Calculated properties

IrTe2 (space group C2/m, no. 12) / LDA (remark: doubtful: it includes the strain energy of another functional's geometry) / enthalpy of formation -0.23 eV per atom
WGe2 (space group I4/mmm) / PBEsol / enthalpy of formation -0.04 eV per atom
ZnCdHg2S4 (space group P-42m) / PBEsol / enthalpy of formation -0.52 eV per atom
YInAl2O6 (space group R3, no. 146) / MACE-MPA-0 (machine-learned potential) / enthalpy of formation -2.80 eV per atom
WMoIrCo5 (space group Amm2) / MS2 (remark: doubtful: it includes the strain energy of another functional's geometry) / enthalpy of formation -0.12 eV per atom
Ti2WSi6 (space group C2/m, no. 12) / PET-MAD-S 1.6 (machine-learned potential) / enthalpy of formation -0.34 eV per atom
Hf2Zr3TaN6 (space group P3m1) / r²SCAN / enthalpy of formation -1.83 eV per atom
NdO (space group Fm-3m) / SevenNet-l3i5 (machine-learned potential) / enthalpy of formation -2.73 eV per atom; vs experiment: formation enthalpy -2.976 eV/atom (rocksalt, powder, high temperature oxide melt solution calorimetry)
CrFeTe2 (space group Imm2, no. 44) / PBE / enthalpy of formation 0.04 eV per atom
Mg2ZnCd5O8 (space group Pm, no. 6) / WC / enthalpy of formation -1.51 eV per atom
K10Au2As3P (space group P3m1, no. 156) / PET-OMAD-S (machine-learned potential) / enthalpy of formation -0.41 eV per atom
Sc2TaNbO8 (space group P1, no. 1) / r²SCAN (remark: doubtful: it includes the strain energy of another functional's geometry) / enthalpy of formation -3.40 eV per atom
CuCrTe2 (space group P-4m2, no. 115), free-standing 2D crystal, 1-layer / PET-OMat-S (machine-learned potential) (remark: doubtful: it includes the strain energy of another functional's geometry) / enthalpy of formation -0.06 eV per atom
ThHf3Pd12 (space group P-3m1) / PBEsol / enthalpy of formation -0.89 eV per atom
Zn2GeP2Cl2 (space group C2, no. 5) / PBEsol+D3(BJ) (remark: doubtful: it includes the strain energy of another functional's geometry) / enthalpy of formation -0.26 eV per atom
LuGaO3 (space group R3c, no. 161) / PBE (remark: doubtful: it includes the strain energy of another functional's geometry) / enthalpy of formation -2.57 eV per atom
FeNiB2 (space group Amm2, no. 38) / PBE / enthalpy of formation -0.33 eV per atom
KF (space group Fm-3m) / PET-MAD-S 1.6+D3(BJ) (machine-learned potential) / enthalpy of formation -3.02 eV per atom; vs experiment: formation enthalpy -567.3 kJ/mol (298 K)
Sc2In2AlGa3N8 (space group C2/m, no. 12) / PET-MAD-S 1.6 (machine-learned potential) / enthalpy of formation -0.74 eV per atom
ThRu2Ge2 (space group I4/mmm, no. 139) / r²SCAN+rVV10 / enthalpy of formation -0.75 eV per atom
YInGa2Al4O12 (space group R3, no. 146) / SevenNet-0 (machine-learned potential) / enthalpy of formation -2.52 eV per atom
rhombohedral perovskite CsGeBr3 / SCAN (remark: doubtful: it includes the strain energy of another functional's geometry) / enthalpy of formation -1.36 eV per atom
HfZrTiSe6 (space group Cm, no. 8), free-standing 2D crystal, 1-layer / LDA (remark: doubtful: it includes the strain energy of another functional's geometry) / enthalpy of formation -1.23 eV per atom
PbSi7 (space group R3m, no. 160) / PBEsol / enthalpy of formation 0.18 eV per atom